Calculated properties

Crystal & Symmetry & System & Method & Remark & Result & observed \\
\hline
Ca1 O6 Ru2 Sr1 & I-42m & - & WC & - & D(E) averaged from about 0.2 eV below to about 0.2 eV above E_F 0.574 states/eV per atom; spin polarization near the Fermi level -20.41 %; largest atomic spin magnetic moment 0.827 μB & - \\
Al1 As3 Ga2 & P3m1 & uniaxial strain ε = +1% along [11-20] & GFN1-xTB (tight binding) & - & minimum optical phonon frequency ω_min at the Γ point (imaginary modes negative) 42.62 1/cm & - \\
Hf2CN & P2/m & - & optB88-vdW & doubtful: it includes the strain energy of another functional's geometry & formation energy -1.72 eV per atom & - \\
InGaS2 & - & sheet & HSE06 hybrid DFT & - & calculated electronic band gap 2.74 eV & - \\
InAlN2 & P-4m2 & - & MACE-MPA-0 (machine-learned potential) & - & formation energy -0.65 eV per atom & - \\
L10 PdZn & P4/mmm & - & PET-OMat-S (machine-learned potential) & - & volume per atom 14.5 Å^3/atom & volume = 14.06 Å³/atom (diffraction) \\
TiHfSiGe & Pmm2 & - & PET-OMAD-S (machine-learned potential) & - & volume per atom 16.3 Å^3/atom & - \\
Co1 Ni1 O4 & - & 2D form, -1% uniaxial strain along the shortest lattice vector & DFT (PBE) & - & work function Φ 7.68 eV & - \\
Cd2SSe & P3m1 & - & MACE-MPA-0+D3(BJ) (machine-learned potential) & - & minimum optical phonon frequency ω_min at the Γ point (imaginary modes negative) 33.19 1/cm & - \\
Al1 As1 Ga1 Sb1 & C2/m & - & PW91 & - & D(E) averaged from about 0.2 eV below to about 0.2 eV above E_F 0.349 states/eV per atom; mean magnitude of the group velocity on the Fermi surface 10.53 10⁵ m/s & - \\
W2MoS6 & P3m1 & +1.5% biaxial strain in the (0001) plane & PBE0@PBE & - & calculated electronic band gap 1.80 eV & - \\
Mg5In2 & C2/m & +3% biaxial strain in the (100) plane & PET-MAD-S 1.6 (machine-learned potential) & - & volume per atom 23.7 Å^3/atom & - \\
O6 Pb2 Ti1 Zr1 & Pmm2 & under biaxial strain of -1% in the (001) plane & MACE-MPA-0 (machine-learned potential) & doubtful: it relaxed to a cell whose proportions differ from the given one's by over 8% & volume per atom 14.9 Å^3/atom & - \\
W2MoO9 & Cmmm & -4.5% biaxial strain in the (010) plane & PET-OMat-S (machine-learned potential) & - & E_strain 96.83 meV atom⁻¹; mean in-plane stress (negative in compression) -24.15 GPa & - \\
C3 Si3 Sn2 Zr2 & R3m & - & DFT-LDA & - & formation energy 0.21 eV per atom & - \\
CuMnO2 & P-1 & +2.4% biaxial strain in the (100) plane, other dimensions held & vdW-DF-cx & - & magnetization M 0.00 μB per atom & - \\
Ga5PAs4 & R3m & +1.5% biaxial strain in the (0001) plane & PET-OMat-S (machine-learned potential) & - & volume per atom 23.8 Å^3/atom & - \\
NiCuAl4 & P4/mmm & - & PET-OMat-S (machine-learned potential) & - & formation energy -0.23 eV per atom & - \\
Cr1 Li2 O4 Sr1 & P3_121 & - & PBE+U & - & formation energy -2.48 eV per atom & - \\
N5 Nb1 Ti4 & C2/m & uniaxial strain ε = +1% along [100] & PET-OMAD-S (machine-learned potential) & - & volume per atom 9.6 Å^3/atom & - \\
cubic perovskite KTaO3 & - & - & SevenNet-l3i5 (machine-learned potential) & without LO-TO splitting & ω_max(Γ) 508 1/cm & highest zone-centre phonon = 546 cm⁻¹ (single crystal, 300 K, hyper-Raman scattering) \\
MgGeO2 & P4mm & - & rev-vdW-DF2 & - & volume per atom 15.5 Å^3/atom & - \\
B2 Fe5 Si1 & I4/mcm & uniaxial strain ε = +1.5% along [001] & DFT (PBE) & - & D(E) averaged from about 0.4 eV below to about 0.4 eV above E_F 0.826 states/eV per atom; spin polarization near the Fermi level -39.95 %; largest atomic spin magnetic moment 2.134 μB; E_strain 1.337 meV atom⁻¹; uniaxial stress σ (positive in tension) 3.053 GPa & - \\
S1 Se1 Sn1 & R3m & - & PBE+D3(BJ) & - & volume per atom 22.5 Å^3/atom & - \\